First-principles data

* Zr2InB (R-3m): MACE-MPA-0 (machine-learned potential) enthalpy of formation -0.45 eV atom⁻¹
* ScHSSe (Cmc21), biaxially strained by +1% in the (010) plane: HSE06+D3(BJ) onset of the high-absorption region (α ≥ 10/μm) 3.147 eV, reflectance at 589 nm 18.26 %, 589 nm refractive index 2.492, k at 589 nm 0.000, 193 nm refractive index 1.739, k at 193 nm 1.416
* KInS2 (Pna21): PET-OMat-S (machine-learned potential) volume per atom 29.8 Å³/atom [measured: KInS2 (C2/c): volume 27.91 Å³/atom (diffraction)]
* yttrium scandium indium nitride YSc2In2N5 (R3m): r²SCAN+rVV10 theoretical minimum direct energy gap 2.090 eV
* SrMg6Zn4 intermetallic (P-6m2): r2SCAN meta-GGA C33 96.08 GPa, C44 36.56 GPa, polycrystalline Poisson's ratio ν (Hill average) 0.242, polycrystalline longitudinal elastic wave velocity vl 4.840 km/s, S-wave velocity of the polycrystalline material 2.822 km/s, Debye temperature from elastic wave velocities 337.0 K
* Ca2Au5Al2 intermetallic (P4/mmm), biaxially strained by +0.5% in the (100) plane: SG4 strain-induced change in total energy 0.301 meV atom⁻¹, mean in-plane stress σ∥ (positive = tensile) 0.410 GPa
* copper mercury gallium selenide CuHg2GaSe4 (Aem2): DFT (PBEsol) enthalpy of formation -0.34 eV atom⁻¹
* Cd2PtSn intermetallic (Cmc21): DFT-LDA theoretical E_gap 0.00 eV
* Hg2Mg3Se4Te (Imm2): r2SCAN meta-GGA enthalpy of formation -0.91 eV atom⁻¹
* sodium gallium iodide Na2GaI3 (C2/c): DFT (PBEsol) hole effective mass mh* harmonically averaged over directions 0.576 m_e, energy relative to the Immm ordering -0.294 meV atom⁻¹
* C16H12O2 (P21): DFT-LDA (remark: doubtful: it includes the strain energy of another functional's geometry) enthalpy of formation -0.13 eV atom⁻¹
* C4H10Se (P1), with the lattice vectors of C4H10S: r²SCAN+D3(BJ) (remark: doubtful: a control may not isolate what it is meant to, or may not be quite as described) hole effective mass mh* harmonically averaged over directions 2.976 m_e
* ordered W0.75Mo0.25O3 (I4mm): DFT-LDA theoretical minimum direct energy gap 0.336 eV
* C4H5BrN2O (P-1), at 3 GPa: TASK hole effective mass mh* harmonically averaged over directions 2.396 m_e
* Cu2HgSnSe2S2 (Fmm2): HSE06 hybrid DFT theoretical E_gap 0.56 eV
* gadolinium hafnium nitride GdHfN2 (R-3m): DFT (PBEsol) volume per atom 12.8 Å³/atom
* Ir2NbGe2 (I4/mmm): DFT (PBEsol) wavenumber of the lowest-lying optical phonon at the Brillouin zone centre (negative if imaginary) 14.45 1/cm
* MgBePbGeAs4 (C2): PET-MAD-S 1.6+D3(BJ) (machine-learned potential) enthalpy of formation -0.20 eV atom⁻¹
* Cd5ZnSSe5 (P3m1): AM05 (remark: doubtful: it includes the strain energy of another functional's geometry) enthalpy of formation -0.53 eV atom⁻¹
* barium zirconium titanium oxide Ba3ZrTi2O9 (Amm2): DFT (PBEsol) theoretical E_gap 2.08 eV
* GaAl3N2P2 (P3m1), biaxially strained by -1.5% in the (11-20) plane: DFT (PBEsol) strain-induced change in total energy 4.798 meV atom⁻¹, mean in-plane stress σ∥ (positive = tensile) -3.312 GPa
* ZrTa2Fe3 (P4/mmm), spins alternating (100) planes: DFT (PBEsol) volume per atom 14.4 Å³/atom
* Ta4Rh (I4/m), -1.5% biaxial strain in the (001) plane: PET-MAD-S 1.6 (machine-learned potential) volume per atom 16.9 Å³/atom
* Hg3Sn3Se4Te2 (C2/m): SevenNet-0 (machine-learned potential) enthalpy of formation -0.21 eV atom⁻¹
* Zr5Ru4In intermetallic (P4/mmm), under uniaxial strain of +2.4% in the [100] direction, other dimensions fixed: PET-OMAD-S (machine-learned potential) strain-induced change in total energy 8.476 meV atom⁻¹, uniaxial stress (+ tensile, − compressive) 6.182 GPa
* cristobalite-type GeO2 (P41212): DFT (PBEsol) wavenumber of the lowest-lying optical phonon at the Brillouin zone centre (negative if imaginary) 71.34 1/cm, average high-frequency dielectric constant 2.960, directionally averaged long-wavelength refractive index 1.720, ne − no -0.008 [measured: GeO2 (P42/mnm): electronic permittivity 4.4 (along c); GeO2 (amorphous): refractive index 1.607 (at 589 nm); GeO2 (hexagonal, P3121): size of the birefringence 0.04]
* C26H8Br2F14N2O4 (P-1): HSE06+D3(BJ) enthalpy of formation -0.70 eV atom⁻¹
* In3Al4P4As3 (R3m), at 1.5 GPa: LAK theoretical minimum direct energy gap 1.751 eV
* SnFe3 intermetallic (Pm-3m): r2SCAN meta-GGA D(E) averaged from about 0.2 eV below to about 0.2 eV above EF 0.411 states/eV per atom, average vF 5.576 10⁵ m/s, spin polarisation near the Fermi level -15.53 %, highest spin moment of any atom 2.764 μ_B [measured: SnFe3 (P63/mmc): ordered moment 2.2 μB (for Fe, saturation magnetisation)]
* Pd6Cu intermetallic (R-3): HSE06 hybrid DFT D(E) averaged from about 0.2 eV below to about 0.2 eV above EF 1.143 states/eV per atom, C11 232.8 GPa, C12 138.7 GPa, C13 126.0 GPa, C33 257.1 GPa, C44 -28.45 GPa
* lead iron niobium oxide Pb2FeNbO6 (Fm-3m): PBEsol+DMFT (remark: not the ground state) theoretical E_gap 2.69 eV [measured: PbFe0.5Nb0.5O3 (perovskite, Cm): band gap 2.67 eV (ceramic)]
* Sc2InS (R-3m): DFT (PBEsol) volume per atom 20.2 Å³/atom